First-principles data

Calculations on InGeSe (R-3m, No. 166) (temperature: 300, grain: 20) with HSE06+D3 yield a lattice thermal conductivity along c at 300 K by the Boltzmann equation in HSE06 of 2.76 W/(m K).
Calculations on TmSc(BO3)2 (R-3, No. 148) (temperature: 300) with HSE06 hybrid DFT yield a lattice thermal conductivity along c at 300 K by the Boltzmann equation in HSE06 of 8.02 W/(m K).
Calculations on MgHgSeS (P3m1) (temperature: 300) with HSE06 hybrid DFT yield a lattice thermal conductivity along c at 300 K by the Boltzmann equation in HSE06 of 2.15 W/(m K).
Calculations on LuTa3O9 (P21/m) (temperature: 300) with HSE06 hybrid DFT yield a lattice thermal conductivity along c at 300 K by the Boltzmann equation in HSE06 of 4.14 W/(m K).
Calculations on YZnPO (R-3m, No. 166) (temperature: 300) with HSE06 hybrid DFT yield a lattice thermal conductivity along c at 300 K by the Boltzmann equation in HSE06 of 6.00 W/(m K).
Calculations on ZnAlSbTe (R3m, No. 160) (temperature: 300) with HSE06 hybrid DFT yield a lattice thermal conductivity along c at 300 K by the Boltzmann equation in HSE06 of 14.28 W/(m K).
With HSE06 hybrid DFT, we obtain for ordered Mg0.5Hg0.5SnP2 (I-4, No. 82) (temperature: 300) a lattice thermal conductivity along c at 300 K by the Boltzmann equation in HSE06 of 5.14 W/(m K).
Calculations on Sr3Ge2O7 (I4/mmm, No. 139) (temperature: 300) with HSE06 hybrid DFT yield a lattice thermal conductivity along c at 300 K by the Boltzmann equation in HSE06 of 4.80 W/(m K).
Calculations on the gallium aluminum oxide Ga2Al4O9 (C2/m, No. 12) (temperature: 300) with HSE06 hybrid DFT yield a lattice thermal conductivity along c at 300 K by the Boltzmann equation in HSE06 of 20.24 W/(m K).
Calculations on chalcopyrite AgGaS2 (I-42d) (temperature: 300) with HSE06 hybrid DFT yield a lattice thermal conductivity along c at 300 K by the Boltzmann equation in HSE06 of 1.37 W/(m K). In the lab, it shows a thermal conductivity of 1.4 W/(m K) (along c, 300 K).
Calculations on the lead platinum oxide Pb2PtO6 (Pnnm, No. 58) (temperature: 300) with HSE06 hybrid DFT yield a lattice thermal conductivity along c at 300 K by the Boltzmann equation in HSE06 of 13.62 W/(m K).
Calculations on CsAlF4 (P-62m) (temperature: 300) with HSE06 hybrid DFT yield a lattice thermal conductivity along c at 300 K by the Boltzmann equation in HSE06 of 3.93 W/(m K).
With HSE06 hybrid DFT, we obtain for Cu2HgSiTe3S (Cm, No. 8) (temperature: 300) a lattice thermal conductivity along c at 300 K by the Boltzmann equation in HSE06 of 0.93 W/(m K).
Calculations on NdCuOTe (P4/nmm, No. 129) (temperature: 300) with HSE06 hybrid DFT yield a lattice thermal conductivity along c at 300 K by the Boltzmann equation in HSE06 of 0.75 W/(m K).
With HSE06 hybrid DFT, we obtain for the strontium copper oxide SrCu2O2 (I4_1/amd, No. 141) (temperature: 300) a lattice thermal conductivity along c at 300 K by the Boltzmann equation in HSE06 of 2.45 W/(m K).
With HSE06 hybrid DFT, we obtain for zinc selenide (temperature: 300) a lattice thermal conductivity along c at 300 K by the Boltzmann equation in HSE06 of 19.22 W/(m K). In experiments on it, the thermal conductivity is 18 W/(m K) (300 K, CVD material).